Calculated properties

NiAs-type NbS (P63/mmc), -2% uniaxial strain along [1-100]; DFT-HSE06; cell volume per atom: 15 A^3/atom; vs experiment: unstrained NbS (P63/mmc): volume = 15.42 Å³/atom (diffraction)
YMnIr2Al (I-4m2); DFT-HSE06 (remark: not the ground state); cell volume per atom: 18 A^3/atom
Zn3S2Te (P3m1); DFT-r2SCAN; cell volume per atom: 22 A^3/atom
Ta3In (Pm-3n), at 6 GPa; HSEsol+SOC; cell volume per atom: 18 A^3/atom
Ba2Sr2Ca4Si3Ge (I4mm); GAM; cell volume per atom: 33 A^3/atom
Rb2MgC2O6 (R-3m); TPSS; cell volume per atom: 14 A^3/atom
In4AlAs2Bi3 (Imm2); DFT (LDA); cell volume per atom: 32 A^3/atom
Ru3Rh (Pm-3m); PET-OMAD-S (machine-learned potential); cell volume per atom: 13 A^3/atom
inverse perovskite Sc3InN, under uniaxial strain of -3.6% in the [110] direction; DFT-HSE06; cell volume per atom: 17 A^3/atom; vs experiment: unstrained Sc3InN (Pm-3m): volume = 17.60 Å³/atom (diffraction)
Na2AgSn (F-43m); DFT (LDA); cell volume per atom: 20 A^3/atom
MgAgF4 (I4/mcm); DFT-HSE06; cell volume per atom: 12 A^3/atom
Pd5GaSe (P4/mmm); DFT-r2SCAN; cell volume per atom: 16 A^3/atom
BeZnSe2 (P3m1), under uniaxial strain of -4.5% in the [0001] direction; PET-MAD-S 1.6 (machine-learned potential); cell volume per atom: 19 A^3/atom
CsCl-type VRu, under biaxial strain of +3% in the (110) plane; DFT (LDA); cell volume per atom: 13 A^3/atom; vs experiment: unstrained VRu (Pm-3m): volume = 13.37 Å³/atom (diffraction)
AlBP2 (P-4m2); DFT-r2SCAN; cell volume per atom: 16 A^3/atom
SrCaBi2O6 (R3); PET-MAD-S 1.6 (machine-learned potential); cell volume per atom: 15 A^3/atom